DFT results

- trigonal InAl<sub>2</sub>P<sub>3</sub> (11-20) in P3m1, 8.0 Å film: PBE0@PBE valence band maximum below the vacuum level 6.4 eV
- tetragonal bismuth oxyselenide (100) in I4/mmm, 3.9 Å film: GGA-PBEsol valence band maximum below the vacuum level 5.0 eV; vs experiment: Bi2O2Se (I4/mmm): ionisation energy = 5.1 eV (n-type, valence band level)
- Mo3SeS5 in Cm, sheet, 1 layer: LDA (remark: doubtful) valence band maximum below the vacuum level 5.7 eV
- tetragonal BaLaGaO<sub>4</sub> (100) in I4mm, 4.0 Å film: PBE0@PBE valence band maximum below the vacuum level 5.9 eV
- monoclinic W<sub>2</sub>Se<sub>3</sub>S in Cm, 2D sheet, 1 layer: RPBE (remark: doubtful) valence band maximum below the vacuum level 5.2 eV
- monoclinic Sn<sub>2</sub>GeZnO<sub>4</sub> in Pm, 2D sheet, 2 layers: optB88-vdW (remark: doubtful) valence band maximum below the vacuum level 4.0 eV
- TiO2 in Pnma, (001) surface, 4.5 Å film: rSCAN valence band maximum below the vacuum level 6.8 eV; vs experiment: TiO2 (P42/mnm): ionisation energy = 7.36 eV (single crystal, (001) face, photoelectron spectroscopy)
- trigonal lanthanum yttrium oxide (11-20) in P3m1, 9.5 Å film: GGA-PBE valence band maximum below the vacuum level 4.1 eV
- orthorhombic Ge<sub>2</sub>N<sub>2</sub>O (010) in Cmc2<sub>1</sub>, 5.8 Å film: GGA-PBE valence band maximum below the vacuum level 6.4 eV
- SnPS<sub>3</sub>, substitutional Ga on the Sn site in a sheet, 1 in 6: GGA-PBE valence band maximum below the vacuum level 5.0 eV
- zinc-blende InP in F-43m, (110) surface, 8.3 Å film: GGA-PBE valence band maximum below the vacuum level 5.1 eV; vs experiment: ionisation energy = 5.77 eV (single crystal, (110) face, 1x1 surface)
- rhombohedral potassium nitrate (11-20) in R3m, 11.0 Å film: PBE+D3 valence band maximum below the vacuum level 6.0 eV
- epsilon-molybdenum trioxide, 2D sheet, 2 layers: LDA valence band maximum below the vacuum level 8.7 eV; vs experiment: MoO3 (Pnma): ionisation energy = 9.5 eV
- wurtzite boron nitride (11-20), 6.4 Å film: GGA-PBE valence band maximum below the vacuum level 6.5 eV
- BaSrCl4 in P4/mmm, (101) surface, 12.3 Å film: GGA-PBEsol valence band maximum below the vacuum level 7.1 eV
- α-lead fluoride (010) in Pnma, 7.7 Å film: GGA-PBEsol valence band maximum below the vacuum level 6.6 eV